Computed values

Formula	Symmetry	System	measured	Theory	Computed electronic band gap [eV]
Heusler FeCo2In	Fm-3m	at 3 GPa	-	DFT-PBEsol	0.0
SiGe5N8	I-4	+1.5% biaxial strain in the (001) plane	-	PBE0	4.2
PbMnI4	R-3m	on the lattice of PbCdI4	-	DFT-HSE06	3.3
AgAlCl2Br2	Cm	-	-	DFT-HSE06	3.8
cubic perovskite strontium zirconate	-	-	-	PBE0@PBE	5.9
cobalt(II) bromide	-	two-dimensional (2D) nanosheet, on the lattice of CoCl2	-	DFT-PBEsol	0.0
lutetium aluminum oxide (Lu3AlO6)	Pm	-	-	HSE06@PBE	3.8
magnesium sulfide	P63mc	+2% biaxial strain in the (0001) plane, other dimensions held	-	B3LYP	4.7
silver bismuth chloride (AgBiCl4)	-	two-dimensional (2D) nanosheet, +4% uniaxial strain along a shortest lattice vector	-	DFT-r2SCAN	1.8
WMoS2Se2	P-6m2	-3% biaxial strain in the (0001) plane	WMoS2Se2 (alloy, P63/mmc): optical gap = 1.74 eV (nanostructure, UV-Vis absorbance)	DFT (LDA)	0.8
GaS	R-3m	-3% uniaxial strain along [1-100]	GaS (3-layer polytype, R-3m): band gap = 2.55 eV (film, room-temperature photoluminescence)	HSE06@PBE	2.2
titanium molybdenum ruthenium silicide (TiMoRu2Si2)	Pmc21	on the lattice of TiMoCo2Si2	-	DFT (LDA)	0.0